Simulation summary

Crystal & Symmetry & Functional & Volume [Å³/atom] & measured \\
\hline
ordered Sn$_{0.25}$Si$_{0.25}$Ge$_{0.5}$ & No. 25 & SCAN+rVV10 & 25 & - \\
In$_2$NSb & No. 160 & PET-OMAD-S (machine-learned potential) & 24 & - \\
Ti$_2$HgBr$_4$ & No. 12 & BEEF-vdW & 32 & - \\
rutile-type zirconium(IV) oxide & - & SCAN & 13 & ZrO2 (P21/c): volume 11.73 Å³/atom (298 K, diffraction) \\